Compound	Space group	measured	Theory	Calculated E$_{g}$^dir [eV]
PbIBr	Pnma	-	hybrid DFT (HSE06)	3.41
Ba3 Bi1 N1	#194	-	hybrid DFT (HSE06)	1.41
O1 Se1 Zr1	#156	-	hybrid DFT (HSE06)	2.19
Be1 F1 H1	#53	-	hybrid DFT (HSE06)	7.34
Au2 Cl3 I1	#151	-	hybrid DFT (HSE06)	2.02
C1 O6 S1 Sr2	#6	-	hybrid DFT (HSE06)	6.59
LaAlGeI2	R3m	-	hybrid DFT (HSE06)	2.03
Li1 Mg2 N2 Na1	#129	-	hybrid DFT (HSE06)	2.67
Hf1 O8 W1 Y2	#5	-	hybrid DFT (HSE06)	4.41
As1 Cs1 Rb2	#59	-	hybrid DFT (HSE06)	1.28
B2 Cr1 Fe1 O6	#14	-	r²SCAN+U	2.26
tetradymite-type Sb$_{2}$Te$_{2}$Se	#166	band gap 0.34 eV (296 K, optical transmission)	hybrid DFT (HSE06)	0.39